DFT results

formula, space group, case, measured, method, remark, result
Cu2HgSnSe2Te2, "Fmm2, orthorhombic", -1% uniaxial strain along [010], -, r2SCAN, -, a-axis lattice constant 8.494 Å; lattice constant b 8.599 Å; c 11.98 Å; ρ 6.524 g/cm^3; avg. NN distance r_NN 2.529 Å; smallest first-neighbour distance of copper 2.446 Å
Li2HgGeS2Te2, "C2, monoclinic", -, -, PBEsol, doubtful, mean high-frequency relative permittivity 8.564; direction-averaged n(0) 2.926
IrGa, "Pnma, orthorhombic", -, -, LDA, -, density of states N(E) averaged over approximately E_F ± 0.2 eV 0.497 states/eV per atom
Zr6AgP2, "P-62m, hexagonal", -, -, r2SCAN, -, density of states N(E) averaged over approximately E_F ± 0.2 eV 0.799 states/eV per atom
TiMnRhGe, "F-43m, cubic", -0.8% biaxial strain in the (001) plane, -, PBEsol, -, volume per atom 12.9 Å³ per atom
Li2GaScO4, P2/m, -, -, vdW-DF3-opt1, -, calculated bandgap 3.75 eV
Sc3InN4, "Pm-3m, cubic", at 1.5 GPa, -, r2SCAN, -, a-axis lattice constant 4.543 Å; ρ 5.416 g/cm^3; avg. NN distance r_NN 2.271 Å; smallest first-neighbour distance of nitrogen 2.271 Å; first-shell N bond distance (max.) 2.271 Å; volume change -0.739 %
MoNb2AlC2, "P3m1, trigonal", -, -, PBEsol, -, bulk elastic modulus 222 GPa
CaLaPt, "Cmcm, orthorhombic", -, -, BEEF-vdW, -, density of states N(E) averaged over approximately E_F ± 0.2 eV 0.857 states/eV per atom
In3GaPAs3, "P3m1, trigonal", -, -, r2SCAN, -, formation enthalpy -0.38 eV atom⁻¹
RbKAuAs, "Ama2, orthorhombic", at 3 GPa, -, r2SCAN, -, volume per atom 28.1 Å³ per atom
CsNaLa2O4, "P-6m2, hexagonal", -, -, PBEsol, doubtful: the cell is unstable against strain in DFT, elastic stiffness coefficient c11 149.8 GPa; elastic stiffness coefficient c12 73.45 GPa; elastic stiffness coefficient c13 28.22 GPa; elastic stiffness coefficient c33 105.5 GPa; elastic stiffness coefficient c44 -9.83 GPa
Si3Ge7, "R3m, rhombohedral", +2% biaxial strain in the (0001) plane, -, r2SCAN, -, volume per atom 22.7 Å³ per atom
Ti2BN, "Cmcm, orthorhombic", -, -, BLYP, -, density of states N(E) averaged over approximately E_F ± 0.2 eV 0.376 states/eV per atom
Ba3SrAg4P2As2, Cm, -, -, PBEsol, -, polycrystalline shear wave velocity 2.336 km/s; Debye temperature from elastic constants 263.1 K
β′-MoO3, "P2_1/c, monoclinic", -1% biaxial strain in the (001) plane, unstrained MoO3 (P21/c): volume = 13.18 Å³/atom (diffraction), CHGNet 0.3.0 (machine-learned potential), -, volume per atom 14.7 Å³ per atom